Calculations on In$_3$Al$_2$GaN$_6$ (space group P31m) with PET-OMAD-S (machine-learned potential) yield a polycrystalline longitudinal elastic wave velocity v$_l$ of 6.514 km/s, a v$_t$ (polycrystal) of 3.435 km/s and an elastic Debye temperature θ$_D$ of 485.1 K. With PBE+D3(BJ), we obtain for a Cl atom occupying a Se lattice site ($\mathrm{Cl_{Se}}$) (3-fold site) in ordered Sb$_2$Se$_{1.5}$Te$_{1.5}$ (space group C2/m) (with 16.7% chlorine) a unit-cell edge length a of 19.54 Å, a length of lattice vector b of 4.242 Å, a lattice parameter c of 7.154 Å, an average distance from the dopant site to its 3 nearest neighbors of 2.927 Å and a change in average atomic volume of 1.698 %. With LDA, we obtain for FeSb$_2$ (iron diantimonide) (space group Pnnm) an average volume per atom of 19 Å3/atom. Experimentally, it has a volume of 20.32 Å³/atom (diffraction). Calculations on antiperovskite Sc$_3$InC with GGA-PBE yield a Γ-point frequency of the computational cell's topmost phonon branch of 517.4 cm⁻¹. Calculations on ZnTe (space group F-43m) with GGA-PBEsol yield a calculated energy gap of 1.4 eV. In experiments on ZnTe (F-43m), the band gap is 2.25 eV (zinc blende). With GGA-PBEsol, we obtain for SnGe5N8 (space group I-4) a ΔH$_f$ of 0.0 eV atom⁻¹. With HSE06@PBE, we obtain for high-temperature tetragonal niobyl phosphate a calculated energy gap of 5.3 eV. Calculations on a neutral H vacancy defect ($\mathrm{Vac_{H}}$) (site 1 of 3) in H$_5$As$_3$O$_{10}$ (triarsenic acid) (space group P$\bar{1}$) (36-atom host supercell, chemical potentials taken from the elemental phases) with LDA (remark: doubtful: it includes the strain energy of another functional's geometry) yield an E$_{form}$ of 3.8 eV.